Formula & Space group & Case & Theory & Remark & Result & lab value \\
\hline
tetragonal BeF₄Mn & I4₁/amd, No. 141 & - & r2SCAN+U, Reuss's bound at 300 K & - & Reuss bulk modulus at 300 K by r2SCAN+U 94.1 GPa & - \\
triclinic BeF₅Sb & P1, No. 1 & - & r2SCAN+rVV10 & - & magnetic moment 0.00 μB/atom & - \\
Mn3O2F6 & C2/m & - & r2SCAN+U & - & density 4.20 g/cm³; energy above competing phases 53 meV/atom & - \\
Nd3B2N4 & Immm & - & GGA-PBE & - & formation energy -1.26 eV/atom & - \\
orthorhombic IrNbPt₃Ta₃ & Pmm2, No. 25 & nonmagnetic calculation & GGA-PBE & - & formation energy -0.61 eV/atom & - \\
tetragonal NSbU & P4/nmm, No. 129 & - & r²SCAN & the magnetic order is undecided & magnetic moment 0.00 μB/atom & - \\
Cs5Cd2Tl11 & Amm2 & - & r2SCAN+rVV10 & - & formation energy -0.18 eV/atom & - \\
Na2(HF2)F2 & P2/m & - & r2SCAN+rVV10 & - & density 2.29 g/cm³; energy above competing phases 45 meV/atom; cohesive energy 3.36 eV/atom & - \\
orthorhombic AgBiCs₂ & Cmcm, No. 63 & - & HSEsol & - & formation energy -0.39 eV/atom & - \\
tetragonal NaSbZn & P4/nmm, No. 129 & - & HSE06 & - & calculated band gap 0.10 eV & - \\
rhombohedral B₆P & R3̄m, No. 166 & - & diffusion Monte Carlo on cohesion (with LDA's fixed nodes) & - & cohesive energy by diffusion Monte Carlo 5.99 eV per atom & - \\
monoclinic Fe₂NiO₄ & C2, No. 5 & - & r2SCAN+U & - & volume 10.5 Å³/atom & - \\
cubic NaO₄Ti₂ & Fd3̄m, No. 227 & - & r²SCAN & - & largest atomic moment 0.26 μB; magnetisation 0.11 T; size of the spin polarisation at Fermi level 25 %; lead of parallel spins over the best other order 4 meV per magnetic atom & - \\
tetragonal F₂Sr & P4₂/mnm, No. 136 & - & r²SCAN & - & volume 19.4 Å³/atom & F2Sr (Fm-3m): volume = 16.26 Å³/atom (diffraction) \\
tetragonal RuTe₂Y₂ & I4̄2d, No. 122 & - & HSE06 & - & calculated band gap 0.00 eV & - \\
rhombohedral CCl₂La₂ & R3̄m, No. 166 & - & r2SCAN+D4 & - & volume 26.4 Å³/atom & - \\
tetragonal Pt₂Si₂U & P4/nmm, No. 129 & - & GGA-PBEsol & - & formation energy -0.76 eV/atom & - \\
monoclinic Br₄Cu₃Rb & P2, No. 3 & - & r2SCAN+rVV10 & - & density 4.54 g/cm³; energy above competing phases 32 meV/atom; cohesive energy 3.13 eV/atom & - \\
ZnAlHfN3 & R3m & - & r²SCAN & - & formation energy -1.31 eV/atom & - \\
monoclinic Ag₃Au₂In₅Se₁₀ & C2, No. 5 & - & r2SCAN+rVV10 & - & density 6.39 g/cm³; energy above competing phases 42 meV/atom; cohesive energy 3.31 eV/atom & - \\
VBO4 & I-4 & - & r²SCAN & - & magnetic moment 0.00 μB/atom & - \\
monoclinic P₃Ru & C2/c, No. 15 & - & HSE06 & - & volume 15.0 Å³/atom & - \\
NiCoFe4O8 & R3m & - & r2SCAN linear response & - & spin-wave stiffness by linear response 284 meV Å² & - \\
trigonal CuLuS₂ & P3m1, No. 156 & - & r2SCAN, on the structure from HSEsol & - & electronic permittivity in r2SCAN 7.70 & - \\
Heusler Pd₂SbY & - & - & HSE06 & - & calculated band gap 0.00 eV & - \\
tetragonal Na₃PSe₄ & P4̄2₁c, No. 114 & - & r²SCAN & - & formation energy -0.91 eV/atom & - \\
matlockite-type BaBrF & P4/nmm & - & r2SCAN+rVV10 & - & volume 24.9 Å³/atom & volume = 25.20 Å³/atom (diffraction) \\
6H-BaO₃Ti & - & - & r²SCAN & - & electronic permittivity by r2SCAN 5.45 & BaO3Ti (tetragonal perovskite, P4mm): electronic permittivity = 5.3 (single crystal, ellipsometry) \\
tetragonal Al₂InNaSe₄ & I422, No. 97 & - & r²SCAN & - & volume 24.7 Å³/atom & - \\
rhombohedral LaSe₂U & R3̄m, No. 166 & - & GGA-PBE & - & volume 26.1 Å³/atom & - \\
trigonal CuEu₂Sn₂Zn & P3m1, No. 156 & - & r2SCAN+rVV10 & - & bulk modulus 51 GPa & - \\
La2Pt2GeSi5 & P4mm & - & GGA-PBEsol & - & density 7.99 g/cm³; states at Fermi level 0.27 per eV per atom & - \\